First-principles data

When 27H-SiC (P3m1) (-0.5% uniaxial strain along [11-20]) is calculated with DFT-PBEsol, the atomic volume is 10.3 Å³/atom. Measurements on unstrained SiC (R3m) find a volume of 10.33 Å³/atom (diffraction).
When RbKZnTe (F-43m) (on the lattice of RbKHgTe) is calculated with optB88-vdW, the bulk modulus K is 16 GPa.
We ran DFT-PBEsol on K2AlH5 (P4/mmm) and found that its elastic-constant Debye temperature TD is 431.4 K.
When Cs3ClBr2 (P-3m1) is calculated with GW (G0W0@HSE06), the calculated energy gap is 7.39 eV.
When Rb2KI3Br6 (C2/m) is calculated with DFT-HSE06, the ⟨dNN⟩ (K site, 14-fold coordination) is 3.997 Å.
We ran DFT-r2SCAN on In3BN2P2 (P3m1) (-3.6% biaxial strain in the (0001) plane) and found that its length of lattice vector a is 3.462 Å, its cell parameter along the c axis is 12.46 Å, its mass per unit volume is 5.715 g cm⁻³, its average nearest-neighbor distance is 2.025 Å, its minimum first-shell distance around In is 2.114 Å and its largest In–ligand distance in the first coordination shell is 2.163 Å.
When silver iron disulfide (I-4) is calculated with DFT-r2SCAN, the magnetic moment per atom is 0.00 μ_B/atom.
When Rh3Ir5 (I-4m2) is calculated with DFT-PBEsol, the atomic volume is 13.9 Å³/atom.